1. AlAgLi2 (space group #216), on the lattice of Li2AgSn: DFT (PBEsol) density of states within about 0.2 eV of the Fermi energy 0.348 states/eV per atom, average Fermi velocity 9.563 10⁵ m/s
2. CrNbW2N4 (space group #156): DFT (r2SCAN) cell length a 2.840 Å, unit-cell parameter c 22.45 Å, ρ 12.04 g cm⁻³, average nearest-neighbor distance 2.130 Å, min. Cr–1NN distance 2.055 Å, maximum first-shell bond length around chromium 2.102 Å
3. Al2GaN3 (space group #8), +0.5% biaxial strain in the (001) plane: DFT (PBE) maximum first-shell bond length around aluminum 1.929 Å, strain perpendicular to the (001) plane -0.340 %
4. GeSi2O6 (space group #21), +1% biaxial strain in the (010) plane: DFT (PBE) elastic strain energy 1.453 meV/atom, average in-plane stress (σ_xx + σ_yy)/2 (tensile > 0) 1.569 GPa
5. CoFe2 (space group Fmmm), -3% biaxial strain in the (001) plane, other dimensions held: DFT (PBE) total magnetic moment per atom 2.25 μ_B/atom
6. GaSc5Y2N8 (space group #123), -2% biaxial strain in the (001) plane: SevenNet-l3i5 (machine-learned potential) (remark: without LO-TO splitting) highest-frequency Γ mode without LO–TO splitting 608 cm⁻¹
7. rock-salt HfN (space group Fm-3m), at 1.5 GPa: DFT (PBE) density of states within about 0.2 eV of the Fermi energy 0.311 states/eV per atom, average Fermi velocity 10.71 10⁵ m/s, direction-averaged ω_p 9.143 eV, directionally averaged resistivity–mean free path product 6.616 10⁻¹⁶ Ω m²; vs experiment: HfN (Fm-3m): plasma energy 8.09 eV (film, 295 K, Drude-Lorentz fit to published optical spectra)
8. Ti2SrBaO6 (space group #123), -1.5% uniaxial strain along [001]: DFT (PBE) calculated band gap 1.73 eV; vs experiment: Ti2SrBaO6 (alloy, Pm-3m): band gap 3.46 eV (film, optical absorption edge)
9. α′-FeCo: DFT (PBE) (remark: without LO-TO splitting) highest-frequency Γ mode without LO–TO splitting 240 cm⁻¹
10. HfTiPb2O6 (space group #25): MACE-MPA-0 (machine-learned potential) (remark: without LO-TO splitting) highest-frequency Γ mode without LO–TO splitting 690 cm⁻¹
11. Si2GeSn (space group #115), +1% biaxial strain in the (001) plane: PET-MAD-S 1.6 (machine-learned potential) (remark: without LO-TO splitting) highest-frequency Γ mode without LO–TO splitting 370 cm⁻¹
12. Zr3HfC3N (space group #160), +2.4% biaxial strain in the (0001) plane: DFT (r2SCAN) cell length a 3.380 Å, unit-cell parameter c 31.89 Å, ρ 7.928 g cm⁻³, average nearest-neighbor distance 2.334 Å, min. N–1NN distance 2.381 Å, maximum first-shell bond length around nitrogen 2.384 Å
13. Al2PAs (space group #216): PET-MAD-S 1.6 (machine-learned potential) heat of formation -0.67 eV/atom
14. Ga4SbAs3 (space group #156): DFT (PBEsol) cell length a 4.088 Å, unit-cell parameter c 13.48 Å, ρ 5.325 g cm⁻³, average nearest-neighbor distance 2.488 Å
15. GaVCGe (space group P3m1): DFT (PBEsol) (remark: doubtful) cell length a 3.186 Å
16. CuO (space group #186): PET-OMat-S (machine-learned potential) elastic tensor component C44 14.84 GPa, VRH Poisson's ratio 0.430, isotropic aggregate V_P 5.323 km s⁻¹, aggregate shear-wave velocity V_S 1.862 km s⁻¹, Debye characteristic temperature from elastic data 278.9 K; vs experiment: CuO (C2/c): Poisson's ratio 0.31 (polycrystal, measured elastic data extrapolated to full density), Debye temperature 390 K (calorimetric, low-temperature heat capacity)
17. GaInAu2O4 (space group #12): DFT (PBEsol) average volume per atom 13.2 Å^3/atom
18. AlIn3Y2N6 (space group #8): PET-OMAD-S (machine-learned potential) average volume per atom 12.6 Å^3/atom
19. Ti5HfN6 (space group #162): DFT (PBE) ρ 6.711 g cm⁻³, average nearest-neighbor distance 2.168 Å, cell length a 5.214 Å, unit-cell parameter c 5.275 Å, average distance from the Ti site to its 6 nearest neighbors 2.174 Å
20. NiCoSi (space group #216): DFT (PBE) (remark: doubtful) bulk modulus B_0 152 GPa
21. cubic ZnS: DFT (r2SCAN) VRH Poisson's ratio 0.301, isotropic aggregate V_P 5.560 km s⁻¹, aggregate shear-wave velocity V_S 2.967 km s⁻¹, Debye characteristic temperature from elastic data 367.0 K; vs experiment: Poisson's ratio 0.31 (sphalerite), longitudinal speed of sound 5.38 km/s (sphalerite), transverse speed of sound 2.776 km/s (295 K, Voigt-Reuss-Hill average of measured elastic constants), Debye temperature 350 K (zinc blende, from elastic constants)
22. Os3Si (space group #225): DFT (PBE) density of states within about 0.2 eV of the Fermi energy 1.407 states/eV per atom, average Fermi velocity 2.719 10⁵ m/s
23. Sn5OSe4 (space group #139): SevenNet-l3i5 (machine-learned potential) lowest q = 0 optical phonon frequency ν_opt (minus sign if imaginary) -163.0 cm⁻¹
24. Cd4SSe2Te (space group P3m1), P3m1 order with 30% unlike pairs: PET-MAD-S 1.6 (machine-learned potential) heat of formation -0.71 eV/atom